First-principles data

Within rVV10, Ba2GdInTe5 (Cmc21) is found to have a lattice constant a of 4.616 Å, a lattice constant b of 20.457 Å and a lattice constant c of 14.308 Å. Measurements on it find a = 4.501, b = 20.064, c = 14.078 Å (153 K, diffraction, on the paper's own axes).
Cr2O3 (R-3c) was studied in vdW-DF3-opt2 (remark: in its own antiferromagnetic order), where its net magnetic moment equals 0.00 μB/atom.
AlV₄S₈ (F4̄3m) was studied in r2SCAN+rVV10, where its volume equals 17.3 Å³/atom.
Pb7O4(BO3)Br3 (C2/c) was studied in BEEF-vdW (remark: it relaxed far from the starting structure), where its volume equals 23.8 Å³/atom. Experimentally, it has a volume of 21.17 Å³/atom (293 K, diffraction).